[DFT (r2SCAN)] Cd3Zn2Se4Te in Imm2: V/N = 27.3 Å³/atom
[MACE-MPA-0 (machine-learned potential)] orthorhombic Ba₂SnS₄ in Ama2: V/N = 31.5 Å³/atom [observed: Ba2SnS4 (Pna21): volume 29.54 Å³/atom (diffraction)]